* Pb1 Th1 [Pm-3m]: PBEsol+SOC mean atomic volume 29 A^3/atom; vs experimental value: Pb1 Th1 (I41/amd): volume = 29.15 Å³/atom (diffraction)
* Pd6Pt [C2/m], on the lattice of Rh6Pt: r²SCAN theoretical E<sub>gap</sub> 0.0 eV